crystal & space group & system & method & calculated bandgap [eV] & measured \\
\hline
ordered WS$_{0.5}$Se$_{1.5}$ & P3m1 & under uniaxial strain of +1.5% in the [1$\bar{1}$00] direction, other dimensions fixed & GW (G0W0 from PBEsol) & 1.22 & - \\
CsGaRe$_2$O$_6$ & P4/mmm & shear strain of +2.25% between the [100] and [001] directions & DFT (PBEsol) & 0.00 & - \\
HfZrS$_3$Se & P3m1 & uniaxially strained by +2% along [0001] & PBE+D3(BJ) & 0.36 & - \\
AuH & P6$_3$mc & - & HSEsol & 0.00 & - \\
ordered Sc$_{0.75}$In$_{0.25}$N & C2/m & - & rSCAN & 1.10 & - \\
WSeTe & - & 2D form, at the lattice parameters of TiSeTe & HSE06 hybrid DFT & 1.13 & - \\
Cd$_3$S$_3$O$_{10}$ & P2$_1$ & - & HSE06@PBE & 4.99 & - \\
ZrCS & C2/m & ε$_{biax}$ = +1% in the (001) plane & AM05 & 0.00 & - \\
SnTi$_3$N$_4$Cl$_4$ & Cmm2 & - & vdW-DF-cx & 1.14 & - \\
ScIn2GaO6 & P-6m2 & - & DFT (PBE) & 1.68 & - \\
ordered Cd$_{0.5}$Zn$_{0.5}$O & P3m1 & P = 5 GPa & HSE06 hybrid DFT & 1.48 & - \\
CoRuAl2 & P4/mmm & +3% uniaxial strain along [001] & DFT (PBEsol) & 0.00 & - \\
TaSi3C4 & P3m1 & -3% uniaxial strain along [11-20] & r2SCAN meta-GGA & 0.00 & - \\
ordered SnS$_{1.5}$Se$_{0.5}$ & P3m1 & P = 1.5 GPa & MS2 & 0.00 & - \\
α-PbO2-type tin(IV) oxide & Pbcn & ε$_{biax}$ = -2% in the (010) plane & HSE06@PBE & 3.24 & SnO2 (Pbcn): band gap = 3.74 eV (film, optical transmission) \\
Na$_2$CrFeF$_6$ & C2/m & - & DFT (PBE) & 0.00 & - \\